compound & space group & system & theory & remark & result & measured \\
\hline
orthorhombic FeCoPt & Imm2, no. 44 & uniaxial [010] strain of -1% & PBEsol & - & a 2.640 Å; b lattice parameter 3.532 Å; c lattice constant 7.982 Å; mass density 13.82 g/cm^3; average distance from each atom to its closest neighbor 2.545 Å; smallest first-neighbour distance of platinum 2.598 Å & - \\
M-YTaO$_{4}$ & C2/c, no. 15 & - & SCAN & doubtful: it includes the strain energy of another functional's geometry & structural energy difference relative to the P-4m2 form -247.8 meV atom⁻¹ & - \\
Hf2ZrMoN4 & P3m1 & - & PBEsol & - & a 3.043 Å; c lattice constant 11.36 Å; mass density 10.94 g/cm^3; average distance from each atom to its closest neighbor 2.236 Å & - \\
trigonal In$_{6}$SbAs$_{5}$ & P3m1, no. 156 & - & GFN1-xTB (tight binding) & - & cell volume per atom 29.2 Å^3/atom & - \\
trigonal Se & P3$_{2}$21, no. 154 & - & PBE+D3 & - & lowest q = 0 optical phonon frequency ν$_{opt}$ (minus sign if imaginary) 110.8 1/cm & - \\
trigonal W$_{3}$VS$_{7}$Se & P3m1, no. 156 & biaxially strained by +1% in the (0001) plane & PBE & - & net magnetization 0.07 Bohr magnetons per atom & - \\
cubic CsRbGeI$_{6}$ & F-43m, no. 216 & - & PBE & - & cell volume per atom 44.9 Å^3/atom & - \\
hexagonal FeTe & P6$_{3}$/mmc, no. 194 & - & rSCAN & doubtful: it includes the strain energy of another functional's geometry & formation energy from the elements 0.13 eV atom⁻¹ & - \\
tetragonal CaWO$_{4}$ & I4$_{1}$/a, no. 88 & biaxially strained by -3% in the (001) plane & PBE & - & harmonic average of the effective mass of holes over crystal directions 2.112 m₀; elastic strain energy 13.61 meV atom⁻¹; average of the two in-plane principal stresses (tension taken as positive) -5.441 GPa & - \\
GaAs & - & - & GFN1-xTB (tight binding) & - & VRH shear modulus G 29.65 GPa; isotropic Young's modulus in the Voigt–Reuss–Hill (VRH) scheme 75.61 GPa; elastic stiffness constant C$_{11}$ 83.76 GPa; elastic stiffness constant C$_{12}$ 42.11 GPa; elastic stiffness constant C$_{44}$ 37.58 GPa; ν$_{VRH}$ 0.275 & shear modulus 46.6 GPa, Young's modulus 120 GPa (zincblende), C11 118 GPa (cubic, single crystal, 298 K), C12 53.8 GPa (zinc blende, 300 K), C44 59.4 GPa (zinc blende, 300 K), Poisson's ratio 0.24 \\
orthorhombic ordered AgI$_{0.5}$Br$_{0.5}$ & Imm2, no. 44 & - & PET-OMAD-S (machine-learned potential) & - & formation energy from the elements -0.31 eV atom⁻¹ & - \\
BaSrHf2O6 & P4/mmm & - & PBEsol & - & formation energy from the elements -3.48 eV atom⁻¹ & - \\
InAgAu2Sn2 & Immm & - & PBE & - & cell volume per atom 22.4 Å^3/atom & - \\
hexagonal GaN & P-6m2, no. 187 & - & r2SCAN+rVV10 & - & elastic stiffness constant C$_{33}$ 36.56 GPa; elastic stiffness constant C$_{44}$ 19.69 GPa; ν$_{VRH}$ 0.292 & GaN (wurtzite, P63mc): Poisson's ratio 0.23 \\
WMoS2Se2 & P-6m2 & +1% uniaxial strain along [1-100], other dimensions held & GFN1-xTB (tight binding) & doubtful: it relaxed to a cell whose proportions differ from the given one's by over 8% & harmonic average of the effective mass of holes over crystal directions 1.087 m₀; elastic strain energy 0.903 meV atom⁻¹; σ (uniaxial, tension positive) 1.591 GPa & - \\
cinnabar-type HgSe & - & biaxially strained by +4.5% in the (10-10) plane, cell otherwise fixed & MACE-MPA-0 (machine-learned potential) & - & elastic strain energy 9.094 meV atom⁻¹; average of the two in-plane principal stresses (tension taken as positive) 0.883 GPa & - \\
orthorhombic GaAlPSb & Pmm2, no. 25 & - & PBE+D3(BJ) & - & theoretical minimum vertical band gap 0.364 eV & - \\
orthorhombic PtSn$_{4}$ & Ccce, no. 68 & - & PBE & - & density of electronic states g(E) within roughly 0.4 eV on either side of the Fermi level 0.364 states/eV per atom & - \\
tetragonal YPbPS & P4/mmm, no. 123 & - & PBE & without LO-TO splitting & top zone-centre optical mode 198 1/cm & - \\
Bi5SbSe9 & - & sheet & optB88-vdW & - & electron affinity 5.16 eV & - \\
trigonal Ga$_{3}$PAs$_{2}$ & P3m1, no. 156 & in the Al$_{3}$PAs$_{2}$ lattice & PBE & - & harmonic average of the effective mass of holes over crystal directions 0.103 m₀ & - \\
NaOH & Pbcm & +0.75% biaxial strain in the (010) plane & mBJ & - & electron band mass 0.59 m₀ & - \\
orthorhombic MnCoNi$_{2}$ & Pmmm, no. 47 & uniaxial [100] strain of -1.2% & PBEsol & - & a 2.432 Å; b lattice parameter 3.529 Å; c lattice constant 4.934 Å; mass density 9.070 g/cm^3; average distance from each atom to its closest neighbor 2.424 Å; smallest first-neighbour distance of cobalt 2.432 Å & - \\
zinc-blende Si$_{0.5}$Ge$_{0.5}$ & F-43m, no. 216 & - & PBEsol & - & VRH shear modulus G 56.32 GPa; isotropic Young's modulus in the Voigt–Reuss–Hill (VRH) scheme 137.4 GPa; structural energy difference relative to the P3m1 form -4.96 meV atom⁻¹ & - \\